DFT results

Cu3Au-type TiPt3 was studied in HISS, where its density of states within about 0.4 eV of the Fermi level equals 0.320 states/eV per atom.

Within PET-OMAD-S (machine-learned potential), Mg4Rh2Ag3 (P-3m1) is found to have a volume of 16.0 Å³ per atom.

A neutral Mg-on-Rh antisite in MgRh2PdB (P4/mmm) (30-atom cell) was studied in r2SCAN+SOC, where its density of states within about 0.4 eV of the Fermi level equals 0.564 states/eV per atom.

Within r2SCAN meta-GGA, a (11-20)-oriented CuInO3 surface (R3m) (6.8 Å film) is found to have a mean distance to the nearest neighbour of 1.900 Å, a distance between the film's outermost nuclei of 5.199 Å and a shortest distance between two atoms of 1.825 Å.

Within HISS, a (001)-oriented ScSbO4 surface (P2_1/c) (10.5 Å film) is found to have an ionization potential of 8.63 eV.

FeIrCo4 (Pmmm) was studied in DFT (PBEsol) (remark: not the ground state), where its lattice constant a equals 2.554 Å, its lattice constant b equals 3.471 Å and its lattice constant c equals 7.558 Å.

Within r2SCAN meta-GGA, Pt on the Al site in MoSi2-type Au2Al (I4/mmm) (1 in 9) is found to have a density of states within about 0.4 eV of the Fermi level of 0.263 states/eV per atom.

Within DFT (PBEsol), a (100)-oriented HfTi2N2 surface (Immm) (6.2 Å film) is found to have a surface energy of 3.13 J/m².

Within HSE06 hybrid DFT, the neutral Hf vacancy in ordered Hf0.5Zr0.5As0.5P0.5 (P-6m2) (32-atom cell, from the pure elements) (remark: doubtful: it includes the strain energy of another functional's geometry) is found to have a defect formation energy of 3.58 eV.

Within DFT (PBEsol), La4RuAu3 (Pmm2) is found to have a transverse speed of sound in a polycrystal of 1.437 km/s and an elastic Debye temperature of 163.7 K.

RuCo2Ni2Al5 (P4mm) was studied in DFT (PBEsol), where its energy of formation equals -0.64 eV per atom.

a (100)-oriented Rb2MgCl2Br2 surface (I4/mmm) (5.0 Å film) was studied in HSEsol, where its calculated smallest direct gap equals 5.378 eV.

a (11-20)-oriented FrZnAs surface (P-6m2) (4.2 Å film) was studied in r2SCAN+SOC, where its ionization potential equals 2.86 eV.

Within sX-LDA, Sb substituting for Si in CuGaSiO4 (I212121) (1 in 4) is found to have a calculated gap between filled and empty levels of 2.597 eV, a net spin moment of the cell of 1 μB and a largest spin moment on one atom of 0.857 μB.

Ge2SeO3 (P21) was studied in DFT (PBEsol), where its energy of mixing from GeO2 and GeSe2 in the P41212 structure equals 48.68 meV/atom.

a (010)-oriented BiAlTe3 surface (P2_1/m) (4.1 Å film) was studied in DFT (PBEsol), where its mean distance to the nearest neighbour equals 2.663 Å, its distance between the film's outermost nuclei equals 3.463 Å and its shortest distance between two atoms equals 2.553 Å.

A neutral K vacancy (6-fold site) in K3NaP2O6F2 (P-3m1) (28-atom cell) was studied in r2SCAN+D3(BJ), where its calculated widest gap near the Fermi level equals 5.575 eV and its calculated gap between filled and empty levels equals 0.000 eV.

Within HSE03, a (100)-oriented Ba2IrO4 surface (I4/mmm) (6.0 Å film) is found to have a calculated band gap of 0.00 eV. Experiment gives Ba2IrO4 (I4/mmm) a band gap of 0.11 eV (film, 295 K, optical absorption edge).

a (100)-oriented CaCo2Si2N surface (I4/mmm) (3.7 Å film) was studied in PET-OMat-S (machine-learned potential), where its surface energy equals 1.66 J/m².

Nb3V3IrAu (R3) was studied in HSE06 hybrid DFT, where its longitudinal speed of sound in a polycrystal equals 5.660 km/s, its transverse speed of sound in a polycrystal equals 2.960 km/s and its elastic Debye temperature equals 395.7 K.

Zr substituting for V in Ta2VMoC2 (P3m1) (1 in 4) was studied in PET-OMat-S (machine-learned potential), where its substitution energy equals 0.19 eV.

Within r2SCAN meta-GGA, a (100)-oriented ZrIrPtZn surface (I-4m2) (8.2 Å film) is found to have a work function of 4.32 eV.

scheelite LuNbO4 was studied in MACE-MPA-0 (machine-learned potential), where its volume equals 12.2 Å³ per atom.

Within DFT (PBEsol), the (10-10) surface of LiTbSe2 (R-3m) (3.5 Å film) is found to have a mean distance to the nearest neighbour of 2.578 Å, a distance between the film's outermost nuclei of 3.475 Å and a shortest distance between two atoms of 2.403 Å.